Simulation summary

Cs2ClBr in P4mm, -1% biaxial strain in the (001) plane | PBE (remark: doubtful) | m_h* (harmonic average over directions): 1.838 mₑ
TiZrCd₂O₄S₂ in I4mm | LDA | formation energy per atom: -2.12 eV atom⁻¹
In₂Sc₅N₇ in R-3m, (0001) biaxial strain, ε = +2.25% | r2SCAN | average electron effective mass: 0.56 mₑ
B4 MgSe | PBEsol (remark: without LO-TO splitting) | highest optical phonon frequency at Γ: 289 1/cm
berlinite AlPO4 in P3221 | HSE06 | calculated direct band gap: 7.531 eV
CdHgZnS3 in P3m1 | PBE (remark: without LO-TO splitting) | highest optical phonon frequency at Γ: 306 1/cm
RuTi in Pm-3m, external pressure of 3 GPa | PBEsol | crystal density: 8.869 g/cm^3 | mean nearest-neighbour (NN) spacing: 2.626 Å | average distance from the Ti site to its 14 nearest neighbors: 2.800 Å
NbTaLi₂O₆ in P4/m, external pressure of 2 GPa | PBE | calculated band gap E_g: 1.93 eV
ZnHgCd₂Te₄ in Cm | r2SCAN (remark: doubtful: the gap is so narrow that the bands may be crossed or inverted) | calculated direct band gap: 0.449 eV
cubic perovskite RbZnF3 in Pm-3m | WC+SOC (remark: doubtful) | m_h* (harmonic average over directions): 1.148 mₑ
Si₆C₅Ge in Cm | PBE | average volume per atom: 11.9 A^3/atom
CoVSi in F-43m, (001) biaxial strain, ε = +2% | r2SCAN | average volume per atom: 13.3 A^3/atom; vs measured: unstrained CoVSi (Pnma): volume = 12.23 Å³/atom (293 K, diffraction)
MoHfN₂ in P-6m2, shear strain of +2.25% between the [11-20] and [0001] directions | PBEsol | DOS within ~0.2 eV of E_F: 0.280 states/eV per atom | mean Fermi velocity ⟨v_F⟩: 2.486 10⁵ m/s | strain energy: 3.315 meV per atom | shear stress component: 4.391 GPa
AuInCr4S8 in F-43m | LDA (remark: doubtful: it includes the strain energy of another functional's geometry) | formation energy per atom: -0.62 eV atom⁻¹
Ti₂TaZrSi₄ in Pmm2 | PET-OMat-S (machine-learned potential) (remark: without LO-TO splitting) | highest optical phonon frequency at Γ: 392 1/cm
ZB InP | SevenNet-l3i5 (machine-learned potential) | Hill-averaged shear modulus G_H: 37.64 GPa | aggregate Young's modulus Y (VRH): 94.54 GPa | total-energy difference E − E_R-3m: -110.1 meV per atom; vs measured: shear modulus = 34.3 GPa (isotropic average of measured elastic constants), Young's modulus = 89 GPa
Ge3Hf3N8 in Pm | WC | average volume per atom: 14.3 A^3/atom
FeRu3Zn2Pb2 in I4mm | LDA (remark: doubtful: it includes the strain energy of another functional's geometry) | formation energy per atom: 0.42 eV atom⁻¹
Ga₅NSb₄ in I-4 | PET-MAD-S 1.6 (machine-learned potential) | formation energy per atom: -0.15 eV atom⁻¹
Co₄GeSi₃ in R3, uniaxial strain ∥ [11-20]: +2% | PBEsol | average volume per atom: 11.1 A^3/atom
HfZr2Ti2N5 in I4/mmm, +2.4% biaxial strain in the (110) plane, other dimensions held | revPBE | DOS within ~0.2 eV of E_F: 0.430 states/eV per atom
HfPtSi in Pnma | r2SCAN | average volume per atom: 16.0 A^3/atom; vs measured: volume = 15.91 Å³/atom (diffraction)
3C-SiC in F-43m | AM05 | average volume per atom: 10.4 A^3/atom; vs measured: volume = 10.35 Å³/atom (diffraction)
Sn2Ge5Si in P3m1, -1.6% biaxial strain in the (0001) plane | GFN1-xTB (tight binding) | strain energy: 4.989 meV per atom | mean in-plane stress (negative in compression): -1.897 GPa